First-principles data

Within HSE06, SnSe2O6 in P21/c, monoclinic (-2.4% biaxial strain in the (100) plane) is found to have a lowest optical phonon at the zone centre (negative if imaginary) of 35.70 cm⁻¹. Ca3SiO in Imma, orthorhombic was studied in ωB97X, where its calculated smallest direct gap equals 4.071 eV. Experiment gives it a band gap of 0.87 eV (powder, diffuse reflectance). Within PBEsol, In2AlBP4 in Amm2, orthorhombic is found to have a formation energy of -0.11 eV per atom. LaPrSc2Pt4Zn2 in C222 was studied in PBEsol, where its net magnetic moment equals 0.24 μB per atom. Within B3LYP, NaGaAs in C2/m, monoclinic (remark: without LO-TO splitting) is found to have a highest zone-center phonon frequency of 257 cm⁻¹. InBAl3N5 in R3m was studied in PBEsol (remark: doubtful: the cell is unstable against strain in DFT), where its elastic constant C11 equals 201.7 GPa, its elastic constant C12 equals 242.0 GPa, its elastic constant C13 equals 97.96 GPa, its elastic constant C33 equals 483.9 GPa and its elastic constant C44 equals 73.54 GPa. Ag2InGaTe4 in I-4, tetragonal (at 8 GPa) was studied in r²SCAN, where its volume equals 28.4 Å³ per atom. Zn2SiGePAs3 in P1 was studied in mBJ, where its hole mass (harmonic mean over directions) equals 0.274 m_e. Pd6CuAg2Zn3 in P-1 was studied in PBEsol, where its bulk modulus equals 162 GPa. Ba2SrCaS4 in P2/m, monoclinic (+1.5% uniaxial strain along [100]) was studied in HSE06, where its volume equals 29.2 Å³ per atom. Within LDA, GaAl2As3 in C222 is found to have a hole mass (harmonic mean over directions) of 0.187 m_e. Zn2GeTe4 in I-42m was studied in MACE-MPA-0+D3(BJ) (machine-learned potential) (remark: without LO-TO splitting), where its highest zone-center phonon frequency equals 213 cm⁻¹. ordered Zr2Sn0.75Ge0.25 in I4mm, tetragonal was studied in PET-OMat-S (machine-learned potential), where its bulk modulus equals 101 GPa. LiVN2 in I-42d, tetragonal was studied in r²SCAN, where its static dielectric constant equals 20.0. Within PET-MAD-S 1.6 (machine-learned potential), NaCuSe in Cmcm, orthorhombic (at 6 GPa) is found to have a volume of 18.3 Å³ per atom. In experiments on NaCuSe (P4/nmm) at ambient pressure, the volume is 19.11 Å³/atom (diffraction). AsSb3STe5 in R3m, rhombohedral was studied in DD-r2SCANH, where its calculated smallest direct gap equals 0.518 eV.